- rhodochrosite (MnCO3) [R-3c], -1.5% biaxial strain in the (10-10) plane: SCAN maximum local spin moment 4.551 μ_B; vs experiment: unstrained MnCO3 (calcite, R-3c): ordered moment 5 μB (for Mn)
- monoclinic V2FeO3F3 [No. 4]: PBE+U net magnetization 0.78 Bohr magnetons per atom
- rhombohedral Mn2ZrTiO6 [No. 146], -1.5% biaxial strain parallel to (0001): rigid-ion Morse (force field) E_strained − E_unstrained 5.756 meV per atom, avg. in-plane stress (+ = tension) -5.197 GPa
- AgAu3O8 [Amm2]: AM05 (remark: doubtful: it includes the strain energy of another functional's geometry) ΔE_f 0.26 eV atom⁻¹
- monoclinic In2TeSe [No. 8], -2.4% biaxial strain parallel to (001): revPBE+D3(BJ) computed direct band gap 0.696 eV
- rhombohedral NbSi3CGe3 [No. 160]: PBE cell volume per atom 18.7 Å³/atom
- hexagonal CuSc2PbO6 [No. 187]: LDA (remark: doubtful: it includes the strain energy of another functional's geometry) ΔE_f -2.29 eV atom⁻¹
- Ge3Si2 [R3m], -2.4% biaxial strain in the (0001) plane: GFN1-xTB (tight binding) E_strained − E_unstrained 13.96 meV per atom, avg. in-plane stress (+ = tension) -4.084 GPa
- hexagonal CoFe [No. 187]: EAM (force field) cell volume per atom 11.3 Å³/atom; vs experiment: CoFe (Pm-3m): volume 11.66 Å³/atom (diffraction)
- orthorhombic WSnSe4 [No. 31], at the lattice parameters of WSnS4: r2SCAN+rVV10 density of states within about 0.4 eV of the Fermi energy 0.429 states/eV per atom
- cubic Mn4P [No. 221]: r²SCAN (remark: not the ground state) density of states within about 0.2 eV of the Fermi energy 0.569 states/eV per atom, spin polarization around the Fermi energy -44.90 %, maximum local spin moment 4.244 μ_B
- tetragonal WSi2 [I4/mmm]: PBEsol cell volume per atom 13.4 Å³/atom; vs experiment: volume 13.48 Å³/atom (diffraction)
- Pb2TiSnO6 [I4/m]: LDA computed direct band gap 2.314 eV
- trigonal Hf2Zr3TaN6 [No. 156]: r²SCAN cell volume per atom 11.6 Å³/atom
- trigonal MgZn5Se3Te3 [No. 156], shear strain of +1.12% between the [11-20] and [0001] directions: PBEsol frequency of the lowest Γ-point optical mode (negative values denote imaginary frequencies) 23.75 cm⁻¹
- Pb3HfTi2O9 [P4/mmm]: LAK (remark: doubtful: it includes the strain energy of another functional's geometry) ΔE_f -2.72 eV atom⁻¹
- monoclinic Rb2PdNi3O6 [No. 12]: r²SCAN maximum local spin moment 0.070 μ_B
- rhombohedral Li2MgSnGe2 [No. 160]: PBE lattice constant a 4.500 angstrom, unit-cell parameter c 22.06 angstrom, volumetric mass density 3.890 g/cm3, average nearest-neighbour interatomic distance 2.679 angstrom, d_min(Sn–first shell) 2.679 angstrom, largest Sn–ligand distance in the first coordination shell 3.325 angstrom
- cubic Co3Fe [No. 221]: r²SCAN density of states within about 0.2 eV of the Fermi energy 0.588 states/eV per atom, avg. Fermi velocity v_F 4.924 10⁵ m/s, spin polarization around the Fermi energy -58.48 %, maximum local spin moment 2.880 μ_B
- hexagonal BaMnS3 [No. 194], ferromagnetic: PBEsol+SOC maximum local spin moment 2.752 μ_B
- ZnSiTe3, two-dimensional (2D) nanosheet: MACE-MPA-0 (machine-learned potential) ΔE_f -0.05 eV atom⁻¹
- monoclinic PtGeNi2Si4 [No. 10]: PBEsol (remark: doubtful: it includes the strain energy of another functional's geometry) ΔE_f -0.32 eV atom⁻¹
- tetragonal SnZrSe4 [No. 82], (001) biaxial strain, ε_∥ = +3%, ε_⊥ = 0: GLLB-SC electron effective mass 0.61 m_0
- hexagonal LaRu3Si2 [No. 191]: r²SCAN density of states within about 0.2 eV of the Fermi energy 0.847 states/eV per atom
- monoclinic InGa4P3Sb2 [No. 8]: PBEsol ⟨d_NN⟩ (P site, 4-fold coordination) 2.432 angstrom
- tetragonal Th2Cu [No. 140]: MACE-MPA-0 (machine-learned potential) ΔE_f -0.10 eV atom⁻¹
- monoclinic TiMoNb3Ru5 [No. 6], +2% strain applied along the [100] axis: PBE largest Mo–ligand distance in the first coordination shell 2.688 angstrom, mean transverse normal strain -0.665 %
- monoclinic Au7Cu [No. 12], +2% biaxial strain parallel to (100): PBEsol cell volume per atom 16.9 Å³/atom
- NaCl-type GaP: LDA density of states within about 0.2 eV of the Fermi energy 0.518 states/eV per atom, avg. Fermi velocity v_F 8.856 10⁵ m/s, E − E_WZ 348.3 meV per atom
- BiTaSe4, two-dimensional (2D) nanosheet, uniaxial strain ε_yy = +0.5%, y in-plane and ⊥ shortest lattice vector: MS2 computed VBM–CBM gap 0.00 eV
- hexagonal EuAg5 [No. 191], -1% biaxial strain parallel to (0001): PBE cell volume per atom 21.5 Å³/atom; vs experiment: unstrained EuAg5 (P6/mmm): volume 21.17 Å³/atom (diffraction)
- orthorhombic TiSi2O6 [No. 21]: HSE06 computed direct band gap 6.112 eV